Computed values

Formula	Space group	Case	measured	Theory	E$_{form}$ [eV/atom]
Ga$_2$SnBi$_2$	R3m	-	-	r²SCAN	0.0
KH$_4$F$_5$	I$\bar{4}$2m	-	-	PBE	-1.9
RuRh2Zn5	Pnma	-	-	r2SCAN+rVV10	-0.3
LuB$_3$C$_3$	Pm$\bar{3}$n	-	-	r²SCAN	-0.1
GdOs2Si2	I4/mmm	-	-	PBE	-0.7
NaBa2Fe3O9	P63/mmc	-	-	r2SCAN+U	-1.9
CoO$_2$H	Pnnm	NSP calculation	-	r2SCAN+rVV10	-1.3
CsNaMn$_4$P$_4$	I4mm	-	-	r²SCAN	-0.6
alpha-YAl$_3$	-	-	formation enthalpy = -186 kJ/mol (give or take 0.019, at 298 K, by high-temperature Calvet calorimetry)	r²SCAN	-0.5
MnV$_2$N$_3$	P$\bar{6}$2m	NSP calculation	-	r²SCAN	-0.9
HgF$_2$	P4/nmm	-	HgF2 (cubic, Fm-3m): formation enthalpy = -422.6 kJ/mol (298 K)	vdW-DF-cx	-1.4
hexagonal UPt$_3$	-	-	-	PBE	-0.7
CaCu$_3$Fe$_4$O$_{12}$	Im$\bar{3}$	-	-	r²SCAN	-1.5
LiMnP$_2$O$_7$	C2	-	-	r2SCAN+U	-2.4
LiRuO3	R3c	-	-	r²SCAN	-1.5
Cu$_4$Re$_3$O$_{13}$	P$\bar{4}$2m	-	-	r²SCAN	-1.3
AgF	Pm$\bar{3}$m	-	AgF (rock salt (B1), Fm-3m): formation enthalpy = -204.6 kJ/mol, or -1.06 eV/atom (298.15 K)	HSE06	-1.0
KCuTi2S4	R-3m	-	-	r²SCAN	-1.3
Cs$_4$Mn$_3$F$_{12}$	I4/mmm	-	-	r2SCAN+U	-2.9
Bi3Ni2TaO9	P-3m1	-	-	r2SCAN+U	-1.6
CaGd$_2$Se$_4$	Fd$\bar{3}$m	-	-	r²SCAN	-2.1
CsNdTe2	P63/mmc	-	-	PBE	-1.4
NaSrAs	P-62m	-	-	r2SCAN+rVV10	-1.1
LaAu$_2$GaGe	I4mm	-	-	r²SCAN	-0.7